DFT results

Calculations on WVS2Se2 [P-3m1] with DFT-LDA yield a density of electronic states g(E) within roughly 0.4 eV on either side of the Fermi level of 0.420 states/eV per atom, a spin polarisation near the Fermi level of -1.26 % and a maximum local spin moment of 0.163 Bohr magnetons.
With r2SCAN+D4+SOC, we obtain for Ag8Al3Ga3 [Pm] (Pm order with 42% unlike pairs) (remark: doubtful: it includes the strain energy of another functional's geometry) a heat of formation of 0.0 eV atom⁻¹.
With r²SCAN, we obtain for Al4Pt2Mo [R-3m] an atomic volume of 16 A^3/atom.
Calculations on U4Te3O4 [I4/mmm] (uniaxial strain ∥ [001]: +4.5%) with optPBE-vdW (remark: doubtful) yield a density of electronic states g(E) within roughly 0.4 eV on either side of the Fermi level of 1.693 states/eV per atom and a spin polarisation near the Fermi level of 95.04 %.
Calculations on SiCl3 [R-3] with rev-vdW-DF2 yield an atomic volume of 28 A^3/atom.
With HSE06+D3(BJ), we obtain for NbS2 [P63/mmc] (started as P63/mmc) a C33 of 82.28 GPa, a C44 of 32.26 GPa and a νH of 0.184.
Calculations on CaAg2Cl4 [C2/m] (constrained to the Ag2CaBr4 lattice) with GFN1-xTB (tight binding) yield a Hill shear modulus of 6.98 GPa, a Hill-averaged Young's modulus of 16.60 GPa, a νH of 0.189, a polycrystalline longitudinal sound velocity of 2.371 km/s and a shear sound speed (polycrystalline) of 1.469 km/s.
Calculations on Au3Ir4Fe2 [C2/m] with DFT-LDA yield a total magnetic moment per atom of 0.7 μ_B/atom.
With DFT-LDA, we obtain for AgSb2Se4 [R-3m] (on the lattice of AgSb2Te4) a density of electronic states g(E) within roughly 0.2 eV on either side of the Fermi level of 0.471 states/eV per atom.
With r2SCAN+SOC, we obtain for Mg4La3Sr [P4/mmm] a density of electronic states g(E) within roughly 0.4 eV on either side of the Fermi level of 1.016 states/eV per atom.
With GGA-PBEsol, we obtain for SnAlAgTe4 [I-4] an effective mass of electrons of 0.31 m_e.
With rev-vdW-DF2, we obtain for Te2Se [P63mc] an atomic volume of 30 A^3/atom.
With rev-vdW-DF2, we obtain for arsenic monosulfide [C2/c] (at 4.5 GPa) a theoretical band gap Eg of 0.8 eV. When AsS (P21/c) at ambient pressure is measured, the band gap is 2.4 eV (single crystal, photoconductivity threshold).
With DFT-LDA, we obtain for 1T-tin disulfide (remark: without LO-TO splitting) a maximum zone-center phonon frequency (no LO-TO splitting) of 338 cm⁻¹. In the lab, SnS2 (P-3m1) shows a highest zone-centre phonon of 339 cm⁻¹ (single crystal, room-temperature far-infrared reflectivity).
With RPA@PBEsol, we obtain for Fe6BP2 [P-62m] (ferromagnetic) (remark: doubtful: it includes the strain energy of another functional's geometry) a heat of formation of -0.3 eV atom⁻¹.
Calculations on chrome carbide [Cmcm] (uniaxial strain ∥ [010]: -1.2%) with MACE-MPA-0 (machine-learned potential) yield an E(ε) − E(0) of 1.144 meV atom⁻¹ and a stress along the uniaxial loading direction (positive for tension) of -3.551 GPa.